As measured, Co2TiSn (Fm-3m) has a = 6.077 Å (Heusler). We ran rVV10 on Heusler Co₂TiSn in Fm-3m and found that its lattice parameter along the a axis is 6.117 Å.
In experiments on EuS (Fm-3m), the C44 is 27 GPa (ultrasonic velocity). We ran PBE0 on rock-salt EuS in Fm-3m and found that its C33 is 122 GPa, its C44 is 28.3 GPa and its C66 is 28.3 GPa.
When SbAs in R3m is calculated with PBE, the formation energy is -0.01 eV/atom.
Measurements on AuSn4 (Aea2) find a volume of 24.84 Å³/atom (diffraction). When eta-AuSn4 in Ccce is calculated with vdW-DF-cx, the average volume per atom is 25.1 Å^3/atom.
When PtCu3 (Pm-3m) is measured, the formation enthalpy is -43.2 kJ/mol. When Cu3Au-type PtCu₃ is calculated with r2SCAN, the formation energy is -0.16 eV/atom.
We ran rVV10 on CsSbS₂ in P2₁/c and found that its calculated lowest direct bandgap is 1.87 eV.
We ran optB86b-vdW on Cu3PS4 in Pmn21 and found that its formation energy is -0.31 eV/atom.
When Mg7Si4O14(OH)2 in C2 is calculated with r²SCAN+rVV10 (remark: in the model cell's axes, which needn't be the real crystal's), the C11 is 274 GPa, the C12 is 70.4 GPa, the C13 is 92.8 GPa, the C33 is 297 GPa, the C44 is 95.5 GPa and the C66 is 89.8 GPa.
As measured, SeO2 (P42/mbc) has a volume of 14.65 Å³/atom (173 K, diffraction). We ran r²SCANh on downeyite (SeO₂) and found that its average volume per atom is 15.0 Å^3/atom.
Experiment gives AgAlS2 (I-42d) a = 5.707, c = 10.28 Å (chalcopyrite, 298 K). We ran r2SCAN on chalcopyrite AgAlS₂ and found that its c lattice constant is 10.351 Å.
Experiment gives MgWO4 (P2/c) a formation enthalpy of -1533.9 kJ/mol, or -2.6496 eV/atom (monoclinic, 298 K). When wolframite-type MgWO₄ in P2/c is calculated with r²SCAN+D3, the formation energy is -2.67 eV/atom.
In experiments on Cu2GeS3 (Cc), the band gap is 1.59 eV (exciton photoluminescence). When monoclinic Cu2GeS3 in Cc is calculated with rVV10, the calculated energy gap is 0.07 eV.
Experimentally, MnP4 (monoclinic 8-layer (8L), C2/c) has a band gap of 0.28 eV (single crystal, thermal gap, twice the resistivity activation energy, resistivity vs temperature). When 2-MnP₄ in P-1 (r²SCAN-relaxed geometry) is calculated with r²SCAN0, the calculated energy gap is 2.45 eV.
Measurements on CoCr2O4 (Fd-3m) find a formation enthalpy of -1438 kJ/mol (298 K). We ran PBEsol on CoCr₂O₄ spinel and found that its formation energy is -1.66 eV/atom.
When C15 NbCr₂ is calculated with B3LYP, the magnetization M is 0.00 μB/atom.
When YbB₆ in Pm-3m is calculated with revPBE, the average volume per atom is 10.2 Å^3/atom.
Measurements on BiTeCl (P63mc) find a band gap of 0.7 eV (polar hexagonal layered, optical spectroscopy). When BiTeCl in P63mc is calculated with optB86b-vdW, the calculated lowest direct bandgap is 1.21 eV.
We ran B3LYP on CuMnO₂ in C2/m and found that its formation energy is -1.59 eV/atom.
When CeVO4 in I41/amd is calculated with r²SCAN+rVV10, the magnetization M is 0.17 μB/atom.
When Bi₇O₅F₁₁ in C2 is calculated with PBE0 (remark: it relaxed far from the starting structure), the formation energy is -2.05 eV/atom.
When UB2 (P6/mmm) is measured, the volume is 11.28 Å³/atom (diffraction). We ran revPBE on AlB2-type UB₂ and found that its average volume per atom is 11.2 Å^3/atom.
In the lab, Tl2SeO4 (Pnma) shows a formation enthalpy of -151 kcal/mol (298 K). We ran PBE+D3 on β-K2SO4-type Tl₂SeO₄ (remark: D3 may have made this false) and found that its formation energy is -0.91 eV/atom.
In experiments on Sr2SnS3F2 (Pnma), the volume is 20.79 Å³/atom (diffraction). We ran BLYP on Sr2SnS3F2 in Pnma and found that its average volume per atom is 22.8 Å^3/atom.
Experimentally, Ta2AlC (P63/mmc) has a shear modulus of 121 GPa (211 MAX phase), a Young's modulus of 292 GPa (polycrystal, experiment) and a Poisson's ratio of 0.2 (211 MAX phase). We ran B3LYP on Ta2AlC MAX phase in P63/mmc and found that its effective isotropic shear modulus μ is 107 GPa, its isotropic Young's modulus is 270 GPa, its ν_iso is 0.263, its C11 is 296 GPa, its C12 is 137 GPa and its C13 is 126 GPa.
Measurements on LaPO4 (P21/c) find a volume of 12.74 Å³/atom (diffraction). When LaPO₄ in P2₁/c is calculated with AM05, the average volume per atom is 12.8 Å^3/atom.
When inverse spinel Fe₂TiO₄ in Imma is calculated with vdW-DF-cx, the lattice parameter along the a axis is 5.785 Å, the unit-cell edge length b is 5.975 Å and the c lattice constant is 8.464 Å.
In the lab, CaMn2O4 (Pbcm) shows a = 3.158, b = 9.992, c = 9.674 Å (orthorhombic postspinel, 300 K, Pbcm setting, powder XRD, on the paper's own axes). When CaMn₂O₄ marokite is calculated with AM05, the lattice parameter along the a axis is 3.174 Å, the unit-cell edge length b is 9.841 Å and the c lattice constant is 9.610 Å.
Experiment gives WC (P-6m2) a bulk modulus of 384 GPa (WC-type (Bh), given as compressive modulus). We ran vdW-DF2 on hexagonal WC in P-6m2 and found that its bulk modulus B_0 is 332 GPa.
When PbO2 (P42/mnm) is measured, the volume is 13.88 Å³/atom (diffraction). When β-PbO₂ in P4₂/mnm is calculated with vdW-DF3-opt2, the average volume per atom is 14.5 Å^3/atom.
When GdSi in Pnma is calculated with AM05, the local spin moment on Gd is 7.01 Bohr magnetons.
When W10O29 in P2/m is calculated with LAK, the local spin moment on W is 0.00 Bohr magnetons.
When Zn₂In₂S₅ in R3m is calculated with LDA, the formation energy is -0.64 eV/atom.